First-principles data

| formula | symmetry | case | theory | remark | result | experimental value |
|---|---|---|---|---|---|---|
| SbF₃ (antimony trifluoride) | #40 | - | HSE06+D3 | - | calculated bandgap energy 5.6 eV | optical gap 4.3 eV (UV-vis-NIR absorption edge) |
| BaSr₂Y | #123 | - | DFT (PBEsol) | - | bulk resistivity × MFP, directional mean 30.12 10⁻¹⁶ Ω m²; ρλ perpendicular to the c-axis 25.19 10⁻¹⁶ Ω m²; ρλ product along [001] 49.47 10⁻¹⁶ Ω m²; Hill-averaged Poisson ratio 0.261; polycrystalline longitudinal sound velocity 2.726 km s⁻¹; polycrystalline shear wave velocity 1.552 km s⁻¹ | - |
| Mg₆ZnGa | #200 | - | DFT (PBEsol) | - | V/N 20 Å^3/atom | - |
| CsRbPtH₂ | #160 | - | r2SCAN meta-GGA | - | calculated lowest direct band-gap energy E_dir 2.562 eV | - |
| LaAuSn | P63mc | -1% biaxial strain in the (0001) plane | PET-OMat-S (machine-learned potential) | - | energy relative to the unstrained structure 2.209 meV/atom; average in-plane stress (tensile positive) -1.343 GPa | - |
| YTiBr6 | R3 | - | r2SCAN+D3(BJ) | - | net magnetic moment μ 0.1 μ_B/atom | - |
| MgHf₂O₅ | #63 | - | r2SCAN meta-GGA | - | V/N 13 Å^3/atom | - |
| W₄Si₃Ge₅ | #44 | under an applied pressure of 5 GPa | DFT (PBEsol) | without LO-TO splitting | highest Γ-point phonon frequency 376 1/cm | - |